Simulation summary

Crystal  Symmetry  Case  Theory  Remark  Result  measured
InGaAl2N4  P3m1  -  MACE-MPA-0 (machine-learned potential)  -  lowest optical phonon at the zone centre (negative if imaginary) 82.72 cm⁻¹  -
B3PAsSb  Cm  -  PBE+D3(BJ)  -  hole mass (harmonic mean over directions) 0.257 m_e  -
MgPbO2  Amm2  -1.5% biaxial strain in the (010) plane, other dimensions held  DFT (PBE)  -  calculated band gap 0.46 eV  -
InGa5P3As3  P3m1  -  DFT-LDA  doubtful: the gap is so narrow that the bands may be inverted  mean electron effective mass 0.02 m_e  -
YLuAl2O6  P-3m1  +1.6% biaxial strain in the (10-10) plane, other dimensions held  HSE06@PBE  -  calculated band gap 5.06 eV  -
vacancy-ordered double perovskite rubidium hexachlorostannate  Fm-3m  uniaxial strain ε = +1.5% along [110]  DFT (PBEsol)  -  volume 28.9 Å³/atom  unstrained Rb2SnCl6 (Fm-3m): volume = 28.94 Å³/atom (diffraction)
TaNb3P4  Pm  uniaxial [001] strain of +1%, laterally clamped  PET-OMAD-S (machine-learned potential)  -  energy relative to the unstrained cell 1.117 meV/atom; uniaxial stress, positive in tension 2.245 GPa  -
HfPtSi  Pnma  -  DFT (PBEsol)  -  density 14.12 g/cm³; mean distance to the nearest neighbour 2.546 Å; lattice constant a 6.519 Å; lattice constant b 3.867 Å; lattice constant c 7.495 Å; mean distance from the Pt site to its 6 nearest neighbours 2.615 Å  a = 6.544, b = 3.88, c = 7.5 Å (X-ray diffraction, on the paper's own axes)